Calculated properties

We ran DFT-PBEsol on ZrSiO4 (I41/amd) (at 5 GPa) and found that its G_Hill is 105.1 GPa, its VRH Young's modulus is 275.8 GPa, its elastic stiffness coefficient c11 is 450.2 GPa, its elastic stiffness coefficient c12 is 84.59 GPa and its elastic stiffness coefficient c13 is 164.9 GPa. Measurements on ZrSiO4 (zircon, I41/amd) at ambient pressure find a shear modulus of 109 GPa (single crystal, 298 K, isotropic average, nonmetamict), a Young's modulus of 195 GPa (298 K), a C11 of 431.4 GPa (293 K, resonant ultrasound spectroscopy), a C12 of 75.3 GPa (293 K, resonant ultrasound spectroscopy) and a C13 of 149 GPa (single crystal, 298 K, nonmetamict).
We ran DFT-PBEsol on face-centered cubic Pd and found that its G_Hill is 51.29 GPa, its VRH Young's modulus is 142.0 GPa, its elastic stiffness coefficient c11 is 243.3 GPa, its elastic stiffness coefficient c12 is 186.1 GPa, its elastic stiffness coefficient c44 is 75.82 GPa and its maximum zone-centre vibrational frequency of the computational cell is 226.6 1/cm. In experiments on it, the shear modulus is 43.5 GPa (fcc), the Young's modulus is 123 GPa (polycrystal, 293 K), the C11 is 234.1 GPa (0 K, adiabatic), the C12 is 176 GPa (single crystal, 300 K) and the C44 is 71.7 GPa (fcc, 298 K).